Formula & Space group & System & Method & Remark & Result & experiment \\
\hline
Cu$_{2}$MnGeS$_{4}$ & I-42m & - & DFT (PBEsol) & doubtful: the moment doesn't fit the electron count, so bands are partly filled on this k-mesh & average DOS within approximately ±0.4 eV of the Fermi level 0.158 states/eV per atom; electron spin polarization in an energy window around E$_{F}$ 24.55 %; max. atomic spin moment m$_{s}$ 3.990 Bohr magnetons & Cu2MnGeS4 (Pmn21): ordered moment 4.3 μB (for Mn, neutron diffraction) \\
TlInAl2Po4 & I422 & - & vdW-DF-cx & - & arithmetic mean of the Voigt and Reuss shear moduli 16.02 GPa; modulus of elasticity (Hill average) 40.19 GPa; highest Γ-point phonon frequency of the simulation cell 295.0 cm^-1; Voigt-Reuss-Hill Poisson ratio ν$_{VRH}$ 0.255; longitudinal wave speed c$_{L}$ in a polycrystal 2.506 km/s; shear sound speed (polycrystalline) 1.438 km/s & - \\
RbVOBr$_{4}$ & C2 & neutral interstitial hydrogen, supercell of 28 atoms & revTPSS & - & net spin magnetic moment per cell 1 Bohr magnetons; max. atomic spin moment m$_{s}$ 0.942 Bohr magnetons & - \\
intermetallic TiNbMnRu(110) slab & P4mm & thickness t = 6.4 Å & PBEsol+SOC & - & net magnetization 0.33 μB/atom & - \\
intermetallic HfCoNi$_{4}$ & F-43m & gold atom occupying a nickel lattice site, 1 of 16 replaced & DFT (LDA) & doubtful: it includes the strain energy of another functional's geometry & substitution energy E$_{sub}$ 0.80 eV & - \\
InBr3 & C2/m & - & DD-r2SCANH & - & calculated band gap 4.92 eV & - \\
vanadium palladium carbide (V$_{2}$Pd$_{2}$C) & R-3m & neutral interstitial boron, 35-atom cell, μ$_{i}$ = μ$_{i}$(pure element) & DFT (PBEsol) & - & energy of formation -0.25 eV & - \\
LiTbSe2 & R-3m & (11-20) surface, 6.0 Å film & DFT (r2SCAN) & - & max. atomic spin moment m$_{s}$ 5.942 Bohr magnetons & - \\